DFT results

Ir₃UB₂ (P6/mmm) was studied in DFT-LDA (remark: without LO-TO splitting), where its maximum zone-center phonon frequency (no LO-TO splitting) equals 680 1/cm.
Within MACE-MPA-0 (machine-learned potential), rocksalt scandium nitride (Fm3̄m) (biaxially strained by +0.5% in the (001) plane) (remark: without LO-TO splitting) is found to have a maximum zone-center phonon frequency (no LO-TO splitting) of 294 1/cm. Measurements on ScN (Fm-3m) find a highest zone-centre phonon of 340.7 cm⁻¹ (film, spectroscopic ellipsometry).
CoLiC₄O₄ (I4̄m2) was studied in PET-OMat-S (machine-learned potential) (remark: without LO-TO splitting), where its maximum zone-center phonon frequency (no LO-TO splitting) equals 1981 1/cm.
Within MACE-MPA-0 (machine-learned potential), Hf₂AlRbO₆ (P4/mmm) (remark: without LO-TO splitting) is found to have a maximum zone-center phonon frequency (no LO-TO splitting) of 754 1/cm.
Within DFT-LDA, Ag3In2 (P-3m1) (remark: without LO-TO splitting) is found to have a maximum zone-center phonon frequency (no LO-TO splitting) of 184 1/cm.
Al₂GaP₃ (P3m1) (uniaxial strain ∥ [0001]: +0.8%) was studied in GFN1-xTB (tight binding) (remark: without LO-TO splitting), where its maximum zone-center phonon frequency (no LO-TO splitting) equals 384 1/cm.
Within PET-MAD-S 1.6 (machine-learned potential), GaIn₄P₃As₂ (Cm) (remark: without LO-TO splitting) is found to have a maximum zone-center phonon frequency (no LO-TO splitting) of 341 1/cm.
Co2PtNi2Al5 (P4mm) was studied in SevenNet-l3i5 (machine-learned potential) (remark: without LO-TO splitting), where its maximum zone-center phonon frequency (no LO-TO splitting) equals 373 1/cm.